CoNiSi$_{3}$V (space group R3m, no. 160), +2.25% uniaxial strain along [1-100], other dimensions held
functional: DFT (PBEsol)
refractive index at 193 nm: 1.629
extinction coefficient κ (λ = 193 nm): 2.692

AuCl$_{3}$ (auric chloride) (space group P2$_{1}$/c, no. 14), -0.5% uniaxial strain along [100]
functional: HSE06+D3
V/N: 28.4 Å³ per atom
experimental value: unstrained AuCl3 (P21/c): volume = 26.81 Å³/atom (diffraction)

CoFePd$_{6}$ (space group P4/mmm, no. 123), -2.25% biaxial strain in the (001) plane
functional: r2SCAN meta-GGA
magnetization M: 0.94 μB per atom

moganite (silicon(IV) oxide) (space group C2/c, no. 15)
functional: r2SCAN meta-GGA
V/N: 12.6 Å³ per atom
experimental value: volume = 12.67 Å³/atom (298 K, diffraction)

Nb$_{5}$V$_{4}$ (space group I4/mmm, no. 139)
functional: DFT (PBEsol)
density of electronic states g(E) within roughly 0.2 eV on either side of the Fermi level: 1.503 states/eV per atom

AgMgP (space group P4/nmm, no. 129)
functional: DFT-LDA
ΔH$_{f}$: -0.32 eV atom⁻¹

YbAg2P2 (space group P-3m1)
functional: mBEEF
ΔH$_{f}$: -0.37 eV atom⁻¹

Pd$_{7}$Ta (space group I4/mmm, no. 139)
functional: r2SCAN meta-GGA
V/N: 15.2 Å³ per atom

C$_{2}$F$_{6}$Se (space group P2$_{1}$/m, no. 11), at 4.5 GPa
functional: r2SCAN0
calculated min. direct gap: 5.385 eV

Fe$_{3}$Ni$_{7}$ (space group C2/m, no. 12)
functional: HSE06 hybrid DFT
calculated band gap E$_{g}$: 0.00 eV

Pb$_{2}$S$_{5}$Zn$_{3}$ (space group R3m, no. 160), at 4.5 GPa
functional: optB88-vdW
V/N: 23.7 Å³ per atom

Hf$_{4}$O$_{4}$Ti$_{3}$Zr (space group Cm, no. 8), +1.6% biaxial strain in the (010) plane
functional: r2SCAN meta-GGA
calculated band gap E$_{g}$: 0.00 eV

GeMnSc (space group P$\bar{6}$2m, no. 189)
functional: SevenNet-l3i5 (machine-learned potential)
V/N: 16.4 Å³ per atom

S$_{2}$Se$_{2}$TiW (space group P3m1, no. 156)
functional: DFT-LDA
calculated band gap E$_{g}$: 0.00 eV

S$_{4}$Te$_{2}$VZr$_{2}$ (space group Cm, no. 8)
functional: HSE06+D3(BJ)
calculated band gap E$_{g}$: 0.00 eV

O$_{7}$Pb$_{3}$Si$_{2}$ (space group R$\bar{3}$c, no. 167)
functional: HSE06 hybrid DFT
calculated band gap E$_{g}$: 3.51 eV